{"formula": "Ti₃Sn", "sg": "Pmmn", "xc": "r2SCAN", "remark": "doubtful", "electron-phonon coupling constant λ": 0.828, "electrons' mean free path at 300 K [nm]": 1.486}
{"formula": "MgS", "sg": "P42/mnm", "case": "-2% biaxial strain in the (110) plane", "xc": "LDA", "calculated smallest direct gap [eV]": 3.257}
{"formula": "SiC", "sg": "I212121", "case": "at 10 GPa", "xc": "vdW-DF2", "volume [Å³ per atom]": 11.0, "measured": "SiC (R3m) at ambient pressure: volume = 10.35 Å³/atom (diffraction)"}
{"formula": "RbLiTe", "sg": "P4/nmm", "xc": "PBEsol+D3(BJ)", "volume [Å³ per atom]": 29.4}